DFT results

[r²SCAN+D3(BJ)] HfSnSe3Te (space group P3m1): computed band gap = 0.00 eV
[HSE] W3Fe (space group Fm-3m, no. 225) (remark: not the ground state): net magnetic moment = 0.58 μB/atom
[PET-OMAD-S+D3(BJ) (machine-learned potential)] Al2ScGaN4 (space group R3m, no. 160): formation energy = -1.33 eV/atom
[r²SCAN] LaAuSe2 (space group C2/m, no. 12), -1% (001) biaxial strain: volume = 30.2 Å³/atom
[PET-OMat-S (machine-learned potential)] B6AlP5As2 (space group R3m): bulk modulus = 126 GPa
[HSE] MgCaAuAg (space group F-43m, no. 216): elastic constant C44 = 11.53 GPa, Poisson's ratio (Hill average) = 0.391, longitudinal speed of sound in a polycrystal = 3.163 km/s, transverse speed of sound in a polycrystal = 1.337 km/s, elastic Debye temperature = 161.5 K
[GGA-PBEsol] OsPdAs (space group F-43m, no. 216): lowest optical phonon at the zone centre (negative if imaginary) = 192.4 cm⁻¹
[r²SCAN+rVV10] rhenium nitride tetrachloride (ReNCl4) (space group I4, no. 79): lattice constant a = 8.217 Å, lattice constant c = 4.004 Å, density = 4.202 g/cm³, mean distance to the nearest neighbour = 2.082 Å, shortest distance from Re to its first shell of neighbours = 1.665 Å, longest distance from Re to its first shell of neighbours = 1.665 Å; vs measured: a = 8.267, c = 4.051 Å (crystal structure determination)